Calculated properties

Mg2NiBr6 (C2/m), S substituting for Br (next to 2 Mg and 1 Ni), 1 in 18
functional: DFT (r2SCAN)
remark: doubtful: it includes the strain energy of another functional's geometry
ΔE<sub>sub</sub>: 2.11 eV

(1 1 0)-oriented Cr<sub>3</sub>CN surface (Cmcm), 5.3 Å film
functional: hybrid DFT (HSE06)
E<sub>vac</sub> − E<sub>F</sub>: 3.91 eV

(1 1 0)-oriented Y<sub>2</sub>PtAl surface (P4/mmm), 7.5 Å film
functional: hybrid DFT (HSE06)
remark: doubtful: it includes the strain energy of another functional's geometry
γ<sub>surf</sub>: 1.23 J/m²

(0 0 1)-oriented TbAgTe<sub>2</sub> surface (P-42<sub>1</sub>m), 9.4 Å film
functional: DFT-PBEsol
remark: not the ground state
maximum local spin moment: 5.847 μ_B

Bi<sub>3</sub>Te<sub>4</sub> (Cmmm)
functional: DFT (r2SCAN)
electronic density of states near the Fermi level (within about 0.4 eV): 0.381 states/eV per atom

Zr<sub>6</sub>IrTe<sub>2</sub> (P31m), neutral iridium on the tellurium site (Ir<sub>Te</sub>), 27-atom cell
functional: HSE12s
electronic density of states near the Fermi level (within about 0.4 eV): 0.621 states/eV per atom

alpha-bismuth selenide, hafnium replacing bismuth (Hf<sub>Bi</sub>), 1 in 14
functional: r2SCAN+rVV10
ΔE<sub>sub</sub>: -2.20 eV

ScRhCoIn (F-43m)
functional: MS-PBEl
electronic density of states near the Fermi level (within about 0.4 eV): 0.392 states/eV per atom

bismuth oxyselenide (Bi<sub>2</sub>O<sub>2</sub>Se) (I4/mmm)
functional: hybrid DFT (HSE06)
computed largest energy gap near the Fermi level: 1.133 eV
computed energy of the lowest unoccupied state relative to the highest occupied state: 1.133 eV

MgCdTe2 (Pmc21), (110) surface, 11.9 Å film
functional: r2SCAN+D4
γ<sub>surf</sub>: 0.37 J/m²

HfPdNiAl (P-6m2), neutral nickel on the palladium site (Ni<sub>Pd</sub>), 32-atom cell
functional: DFT (r2SCAN)
electronic density of states near the Fermi level (within about 0.4 eV): 0.513 states/eV per atom

Ba2GaSe (Cmcm), (001) surface, 9.1 Å film
functional: DFT (r2SCAN)
γ<sub>surf</sub>: 0.60 J/m²

RbCrCl<sub>3</sub> (C2/c)
functional: DFT (LDA)
remark: not the ground state
maximum local spin moment: 3.809 μ_B

La<sub>3</sub>Y<sub>2</sub>Se<sub>6</sub> (C2/m), tellurium replacing selenium (Te<sub>Se</sub>) (next to 3 Y), 1 in 18
functional: SG4
electronic density of states near the Fermi level (within about 0.4 eV): 0.349 states/eV per atom

TaNb<sub>2</sub>MoS<sub>8</sub> (Cm), neutral tantalum on the niobium site (Ta<sub>Nb</sub>) (site 2 of 2), 24-atom cell
functional: rVV10
electronic density of states near the Fermi level (within about 0.4 eV): 0.597 states/eV per atom

PbZnSeTe (P3m1), ultrathin sheet, 3 layers
functional: DFT (LDA)
remark: doubtful
electron affinity: 4.85 eV

Cs<sub>2</sub>BeO<sub>2</sub> (C2/m), neutral oxygen vacancy (V<sub>O</sub>) (next to 2 Be), 30-atom cell, from the pure elements
functional: r2SCAN+rVV10
remark: doubtful: it includes the strain energy of another functional's geometry
formation energy: 6.10 eV

Ti4GaSiC2 (P-6m2), Cd substituting for Ga, 1 in 4
functional: WC
remark: doubtful: it includes the strain energy of another functional's geometry
ΔE<sub>sub</sub>: 1.09 eV

RbZn<sub>2</sub>BO<sub>3</sub>Br<sub>2</sub> (R32), neutral boron vacancy (V<sub>B</sub>), 36-atom cell
functional: hybrid DFT (HSE06)
computed largest energy gap near the Fermi level: 2.818 eV
computed energy of the lowest unoccupied state relative to the highest occupied state: 2.818 eV
total magnetization of the cell: 3 μ_B
maximum local spin moment: 0.881 μ_B
measured: undoped RbZn2BO3Br2 (R32): optical gap = 5.79 eV (UV absorption edge)

SiBiTe3 (R-3), sheet, 1 layer
functional: DFT (LDA)
valence band maximum below the vacuum level: 5.33 eV

In3GaP2Sb2 (R3m), (11-20) surface, 4.3 Å film
functional: r2SCAN+D3(BJ)-ATM
valence band maximum below the vacuum level: 5.29 eV

(0 1 0)-oriented ScAsTe surface (Pnma), 5.8 Å film
functional: DFT (LDA)
E<sub>vac</sub> − E<sub>F</sub>: 4.78 eV

B20 PtAl (P213), Pd substituting for Al, 1 in 16
functional: HLE17
electronic density of states near the Fermi level (within about 0.4 eV): 0.318 states/eV per atom

Y<sub>3</sub>Ru<sub>2</sub>Au (P4/mmm), lithium replacing gold (Li<sub>Au</sub>), 1 in 4
functional: r2SCAN+SOC
electronic density of states near the Fermi level (within about 0.4 eV): 0.505 states/eV per atom